Simulation summary

NbKSe$_2$ [P6$_3$/mmc, hexagonal], ε$_{biaxial}$ = -2%, strain plane (0001) / DFT-PBE / lattice constant a: 3.553 Å / lattice constant c: 16.51 Å [lab value: unstrained NbKSe2 (P63/mmc): a = 3.48, c = 17.04 Å (diffraction)]